DFT results

According to r2SCAN+U, CuO2 [Pbca] has a bulk elastic modulus of 114 GPa. At the r2SCAN+rVV10 level, BaLu2Hf4S12 [C2/m] shows a bulk elastic modulus of 29 GPa. According to DFT-r2SCAN, TaNb2O6 [P-421m] has a bulk elastic modulus of 244 GPa. According to r2SCAN+rVV10, NaLiLa6Co4Zn2B4 [P4mm] has a bulk elastic modulus of 41 GPa. According to r2SCAN+rVV10, Cs2RbAl2AsSe3 [Pnma] has a bulk elastic modulus of 20 GPa. In the lab, Li2IrO3 (C2/m) shows a bulk modulus of 106 GPa (single crystal, synchrotron single-crystal XRD to 3.8 GPa). At the DFT-r2SCAN level, Li2IrO3 [C2/c] shows a bulk elastic modulus of 138 GPa. According to DFT-r2SCAN, CuAl2VN4 [I-42m] has a bulk elastic modulus of 201 GPa. According to DFT (LDA), LaPt4Hg [F-43m] has a bulk elastic modulus of 192 GPa. At the r2SCAN+rVV10 level, K2MgS2 [Ibam] shows a bulk elastic modulus of 29 GPa. At the DFT-r2SCAN level, Zr3Al2Si [Pnma] shows a bulk elastic modulus of 123 GPa. According to DFT-r2SCAN, Th5InAs4 [Cmcm] has a bulk elastic modulus of 98 GPa. According to DFT-r2SCAN, Si19C20 [P31m] has a bulk elastic modulus of 230 GPa. According to DFT-r2SCAN, WTcIr2 [Cmcm] has a bulk elastic modulus of 365 GPa. According to DFT-r2SCAN, Nb16N17 [Pmm2] has a bulk elastic modulus of 311 GPa. According to r2SCAN+rVV10, AgBiP2S6 [P21] has a bulk elastic modulus of 35 GPa. According to DFT-r2SCAN, Na2La2Ti2GeO10 [I4/mmm] has a bulk elastic modulus of 135 GPa.